Task: estimate the DFT (r2SCAN) result for Y₆GeC₂Se₃ (C2/m).
Answer: λ_dip (reflectance) 450 nm and dip reflectance 28 %

Q: What does DFT (r2SCAN) give for Ti₃PtN (I4/mcm)?
A: The (ρλ)_max (worst transport axis) is 34.3 ×10⁻¹⁶ Ω m².

Q: What does DFT (r2SCAN) give for Ta4GaSi (P4/mcc)?
A: The g(EF) is 0.54 per eV per atom.

Q: What does DFT (r2SCAN) give for Ni4Pt5Zn (P4/mmm)?
A: The electric field gradient (EFG) Vzz at zinc nuclei is -3.15 ×10²¹ V/m², the EFG asymmetry parameter η at the Zn site is 0.00, the abs(CQ) for Zn is 9.30 MHz and the highest-frequency Zn NQR line is 2.79 MHz.

Task: estimate the DFT (r2SCAN) result for Zr₂Rh₂Ga₃ (C2/m).
Answer: Re εr at 633 nm wavelength -0.55 and Im(ε) at 633 nm 18

Task: estimate the r²SCAN+U result for Cs2Pu2O7 (C2/m).
Answer: largest spin magnetic moment in an atom-centered sphere 1.75 μB

When Cu2ZnSnS4 (I-4) is measured, the refractive index is 2.694 (at 1549.8 nm, 300 K, spectroscopic ellipsometry). When Cu2ZnSnS4 (I-4) is measured, the electronic permittivity is 7.2 (room-temperature ellipsometry).
Task: estimate the r²SCAN shifted to the HSE06 gap result for wurtzite-stannite Cu₂ZnSnS₄.
Answer: n∞ 2.74, optical dielectric constant 7.50, refractive index at 589 nm 2.90, double refraction at long wavelengths 0.141, optical anisotropy Δn (589 nm) 0.289 and photon energy hν at the 1 per micron onset of direct absorption 1.29 eV

Q: What does r²SCAN+rVV10 give for DyErO₂Br₂ (P4mm)?
A: The conduction-band effective mass is 0.56 m_0.

Q: What does DFT (r2SCAN) give for Sc₃Ga₂Al (P4/mmm)?
A: The cell volume per atom is 19 Å³/atom.

Task: estimate the DFT (r2SCAN) result for Y₈Rh₃Pt₂ (Cmmm).
Answer: Y 4d PDOS at EF (states/eV/Y atom) 0.93, Rh 4d PDOS at EF (states/eV/Rh atom) 0.27 and Pt 5d PDOS at EF (states/eV/Pt atom) 0.065

Task: estimate the DFT (r2SCAN) result for Ta₃RuRh₂ (Imma).
Answer: absorptive part of the interband relative permittivity at 0.5 eV 95, absorptive part of the interband relative permittivity at 0.75 eV 39, absorptive part of the interband relative permittivity at 1 eV 20, absorptive part of the interband relative permittivity at 1.25 eV 17, absorptive part of the interband relative permittivity at 1.5 eV 17 and absorptive part of the interband relative permittivity at 2 eV 22

Task: estimate the DFT (r2SCAN) result for LiCo₅Al₆ (Cmmm).
Answer: absorption cross section per particle volume (C_abs/V) for a small sphere immersed in water, 400 to 700 nm 21 μm²/μm³ and absorption cross section per particle volume (C_abs/V) for a small sphere immersed in water, 700 to 1350 nm 6.9 μm²/μm³